First-principles data

r²SCAN+rVV10 predicts that a Ba3Sn2O5S2(1 0 0) slab (#123) has a specific surface energy of 1.04 J/m². DFT (r2SCAN) gives a BiZr2O2(1 0 2) slab (#139) a workfunction of 3.63 eV. r²SCAN+U gives Mg2FeAl3O8 (Imm2) a maximum local magnetic moment of 3.79 μB, a magnetization of 0.00 T and a magnetic energy difference ΔE = E_other − E_FM (lowest-energy other order) of -16 meV per magnetic atom. DFT (r2SCAN) gives LiTiPtIn (#216) (temperature: 300) a c-axis lattice thermal conductivity at 300 K from the Boltzmann transport equation with r2SCAN of 7.58 W/m-K. DFT (r2SCAN) gives beryllium diphosphide (#88) a magnetic moment of 0.00 μ_B/atom. DFT (r2SCAN) predicts that In2GeAs (#115) has a shear modulus G of 18 GPa and a Young's modulus of elasticity of 48 GPa. r²SCAN+U, with HSE06's ε∞ predicts that ziesite (copper(II) pyrovanadate) has an ε(0) of 8.7. r²SCAN+rVV10 predicts that a half-Heusler FeTiTe(1 1 1) slab (without spin polarization) (remark: may be polar) has a specific surface energy of 1.93 J/m². HSE06+D3 predicts that PbBi2Te2S2 (#166) has an average volume per atom of 28.4 Å³ per atom. DFT (r2SCAN) gives the (10-14) surface of Re3C (R-3c) a workfunction of 4.53 eV. DFT-PBEsol predicts that Pd8SiS (#81) has an average volume per atom of 14.4 Å³ per atom. DFT (r2SCAN) predicts that Ag4CdP12 (#60) has an average volume per atom of 19.5 Å³ per atom. r²SCAN+rVV10 gives caesium telluride (#62) a shear modulus G of 5 GPa and a Young's modulus of elasticity of 12 GPa. DFT (r2SCAN) predicts that Ru3Os6Ga3Al3GeSi8 (#2) has a heat of formation of -0.48 eV/atom. In the lab, MoO3 (Pnma) shows a volume of 12.69 Å³/atom (diffraction). r²SCAN+rVV10 predicts that molybdic oxide (#8) has an average volume per atom of 15.7 Å³ per atom. DFT (r2SCAN) gives GdCuO3 (#57) an incompressibility of 141 GPa. r²SCAN+U predicts that TlCu3O2 (#216) has a magnetic moment of 0.00 μ_B/atom. r²SCAN+rVV10 predicts that NaHf4S7 (#160) has a heat of formation of -1.71 eV/atom. DFT (r2SCAN) gives the (110) surface of ZrNb2C3 (I4/mmm) a workfunction of 3.39 eV. r²SCAN+rVV10 gives CuSi2N3 (Cmc21) a calculated energy band gap of 2.11 eV. G0W0@r²SCAN gives SnSb4As3 (#164) a G0W0 quasiparticle lifetime of electrons 2 eV above the Fermi level of 12.3 fs, an electron IMFP at 2 eV (G0W0) of 5.4 nm, an electron IMFP at 5 eV (G0W0) of 1.3 nm, a τ_h at 2 eV (G₀W₀) of 15.8 fs and a G0W0 hole inelastic mean free path at 2 eV of 9.3 nm. DFT (r2SCAN) predicts that YGeAsO6 (#149) has an incompressibility of 182 GPa. rev-vdW-DF2 gives 1T-silicon ditelluride (#164) a heat of formation of 0.06 eV/atom. DFT (r2SCAN) gives Li2GaC3 (#164) a shear modulus G of 55 GPa and a Young's modulus of elasticity of 134 GPa.